Computed values

Calculations on InCl in Fm-3m, no. 225 with GW (G0W0@LDA) yield a calculated Eg of 2.6 eV.

Experimentally, unstrained GaAs (F-43m) has a volume of 22.59 Å³/atom (diffraction). Calculations on zincblende GaAs (+1.2% biaxial strain in the (001) plane) with PBE yield a cell volume per atom of 24 Å³ per atom.

Calculations on ordered GaSb₀.₅P₀.₅ in P-4m2, no. 115 with PBEsol yield a polycrystalline shear wave velocity of 2.760 km s⁻¹ and a ΘD (elastic) of 316.1 K.

With PBEsol, we obtain for BPSe₄ in I-4, no. 82 a formation energy from the elements of -0.1 eV/atom.